At the r2SCAN meta-GGA level, WZ GaAs (remark: without LO-TO splitting) shows a highest phonon wavenumber at q = 0 (without LO–TO splitting) of 271 1/cm. Experiment gives GaAs (P63mc) a highest zone-centre phonon of 267 cm⁻¹ (nanostructure, Raman scattering at room temperature).

At the DFT (PBE) level, ordered MgSe0.25Te0.75 (P3m1) (+0.5% (0001) biaxial strain) (remark: without LO-TO splitting) shows a highest phonon wavenumber at q = 0 (without LO–TO splitting) of 292 1/cm.